Calculated properties

With GGA-PBEsol, we obtain for Mn-site Fe in MnPtNi2N (P4/mmm) (1/8 substitution) (remark: doubtful: it relaxed to a cell whose proportions differ from the given one's by over 8%) a D(E) averaged from about 0.4 eV below to about 0.4 eV above E_F of 1.018 states/eV per atom, a spin polarization near the Fermi level of -5.79 %, a net spin magnetic moment per cell of 0.375 μ_B and a largest atomic spin magnetic moment of 2.677 μ_B.

Calculations on 5H-CaAlSi with GGA-PBEsol yield a D(E) averaged from about 0.4 eV below to about 0.4 eV above E_F of 0.334 states/eV per atom.

With r²SCAN, we obtain for Sr2CuFeO3S (P4/nmm) a D(E) averaged from about 0.4 eV below to about 0.4 eV above E_F of 0.118 states/eV per atom, a spin polarization near the Fermi level of -46.06 % and a largest atomic spin magnetic moment of 3.787 μ_B. When it is measured, the ordered moment is 3.42 μB (for Fe, 1.5 K, neutron powder diffraction).

Calculations on Ti6C2N (P42/mnm) with r²SCAN yield a D(E) averaged from about 0.4 eV below to about 0.4 eV above E_F of 0.561 states/eV per atom, an arithmetic mean of the Voigt and Reuss shear moduli of 124.8 GPa, a modulus of elasticity (Hill average) of 310.3 GPa, a single-crystal elastic constant C11 of 333.6 GPa, a single-crystal elastic constant C12 of 152.2 GPa and a single-crystal elastic constant C13 of 106.8 GPa.